{"formula": "AlAsInN", "sg": "Pmm2", "xc": "optB88-vdW", "V/N [Å^3/atom]": 19}
{"formula": "Hf2N7Ti5", "sg": "Immm", "case": "-3.6% biaxial strain in the (001) plane", "xc": "GGA-PBEsol", "V/N [Å^3/atom]": 9}
{"formula": "lonsdaleite-type Sn", "xc": "MACE-MPA-0 (machine-learned potential)", "V/N [Å^3/atom]": 36, "experimental value": "Sn (I41/amd): volume 27.05 Å³/atom (diffraction)"}
{"formula": "NbSe4W", "sg": "P-6m2", "case": "+2.4% biaxial strain in the (0001) plane", "xc": "PBE+D3(BJ)", "V/N [Å^3/atom]": 21}
{"formula": "NbP", "sg": "P-6m2", "xc": "LDA", "V/N [Å^3/atom]": 15}
{"formula": "C2TaZr", "sg": "P4/mmm", "xc": "GGA-PBEsol", "V/N [Å^3/atom]": 12}
{"formula": "GePb4", "sg": "R-3m", "xc": "GGA-PBE", "V/N [Å^3/atom]": 40}
{"formula": "ordered Hf0.5Zr0.5S2", "sg": "R-3m", "xc": "r²SCAN", "V/N [Å^3/atom]": 19}
{"formula": "GaIn5Sb6", "sg": "Pm", "xc": "GGA-PBE", "V/N [Å^3/atom]": 35}
{"formula": "ordered Mg0.6Zn0.4O", "sg": "R-3m", "case": "at 4 GPa", "xc": "PET-MAD-S 1.6 (machine-learned potential)", "V/N [Å^3/atom]": 9}
{"formula": "ordered Hf0.5Zr0.5O2", "sg": "Pc", "case": "+0.5% biaxial strain in the (010) plane", "xc": "SevenNet-l3i5 (machine-learned potential)", "V/N [Å^3/atom]": 12}
{"formula": "ordered AlP0.25As0.75", "sg": "Pmm2", "case": "+0.75% biaxial strain in the (001) plane", "xc": "RPBE", "V/N [Å^3/atom]": 23}
{"formula": "trigonal Se", "sg": "P3221", "xc": "PBE+D3(BJ)", "remark": "doubtful: it relaxed to a cell whose proportions differ from the given one's by over 8%", "V/N [Å^3/atom]": 24, "experimental value": "volume 27.26 Å³/atom (diffraction)"}
{"formula": "MoNaO15V5", "sg": "Cm", "xc": "PBE+U", "V/N [Å^3/atom]": 13}
{"formula": "MoP3TaW", "sg": "Amm2", "xc": "GGA-PBEsol", "V/N [Å^3/atom]": 15}
{"formula": "ordered HgSe0.8Te0.2", "sg": "I-4m2", "case": "+1% uniaxial strain along [100]", "xc": "MACE-MPA-0 (machine-learned potential)", "V/N [Å^3/atom]": 32}
{"formula": "6H-CSi", "case": "at 12 GPa, started as P63mc (form 2)", "xc": "revTPSS", "V/N [Å^3/atom]": 10, "experimental value": "CSi (6-layer polytype, P63mc) at ambient pressure: volume 10.36 Å³/atom (diffraction)"}
{"formula": "Co2NiSi6", "sg": "P-3m1", "case": "-1.2% uniaxial strain along [0001]", "xc": "GGA-PBE", "V/N [Å^3/atom]": 13}
{"formula": "SiO2", "sg": "Pccn", "case": "+3% biaxial strain in the (100) plane", "xc": "non-SCC DFTB (tight binding)", "V/N [Å^3/atom]": 13, "experimental value": "unstrained SiO2 (P3221): volume 12.56 Å³/atom (298 K, diffraction)"}
{"formula": "Ta2TiSi6", "sg": "C222", "case": "-2% uniaxial strain along [010]", "xc": "MACE-MPA-0 (machine-learned potential)", "V/N [Å^3/atom]": 14}
{"formula": "ordered W0.5Mo0.5O3", "sg": "P4cc", "case": "+0.5% biaxial strain in the (001) plane", "xc": "SevenNet-0 (machine-learned potential)", "V/N [Å^3/atom]": 14}
{"formula": "ordered Sn0.25Si0.75O2", "sg": "Immm", "case": "-3% biaxial strain in the (010) plane", "xc": "MACE-MPA-0 (machine-learned potential)", "V/N [Å^3/atom]": 9}
{"formula": "zinc-blende SZn", "case": "-1.5% biaxial strain in the (001) plane", "xc": "PET-OMat-S (machine-learned potential)", "V/N [Å^3/atom]": 20, "experimental value": "unstrained SZn (F-43m): volume 20.51 Å³/atom (diffraction)"}
{"formula": "NbW3S4Se4", "sg": "Pm", "case": "+0.75% uniaxial strain along [010]", "xc": "PBE+D3(BJ)", "V/N [Å^3/atom]": 19}